AlBNAs in R3m, no. 160, P = 2 GPa by PET-OMat-S (machine-learned potential) → isotropic average of the lattice thermal conductivity tensor at 300 K 126.4 W/(m K), κ_lat ⊥ c at 300 K 146.7 W/(m K), c-axis lattice thermal conductivity at 300 K 85.94 W/(m K), average κL at 300 K (isotopically pure) 127.7 W/(m K)
Heusler YCu2In in Fm-3m by LDA → electronic density of states near the Fermi level (within about 0.2 eV) 0.327 states/eV per atom, mean magnitude of the group velocity on the Fermi surface 6.894 10⁵ m/s
ZrTiO₄ (zirconium titanium oxide) in I4₁/amd, no. 141 by PBEsol (remark: without LO-TO splitting) → ω_max(Γ) 899 cm-1; vs experiment: ZrTiO4 (zirconium titanate, Zr/Ti disordered, Pbcn): highest zone-centre phonon 790 cm⁻¹ (powder, Raman spectroscopy)
In3W in Fm-3m by PBEsol (remark: doubtful: the cell and its end members may not have kept one structure) → alloy formation energy referenced to the Im3̄m phases of tungsten and indium 870.1 meV/atom
rock-salt LaS in Fm-3m, -2.4% biaxial strain in the (001) plane by PET-OMat-S (machine-learned potential) → atomic volume 24.3 Å^3/atom; vs experiment: unstrained LaS (Fm-3m): volume 24.24 Å³/atom (diffraction)
VTaCN in P6̄m2, no. 187 by SevenNet-0 (machine-learned potential) → wavenumber of the lowest-lying optical phonon at the Brillouin zone centre (negative if imaginary) 149.5 cm-1
B1 LaTe, (111) plane strained biaxially by -3% by PBE → theoretical band gap 0.00 eV; vs experiment: unstrained LaTe (NaCl type, Fm-3m): band gap 0 eV (a metal, no gap)
KF in Fm-3m by PBEsol+D3 → electron band mass 0.54 m₀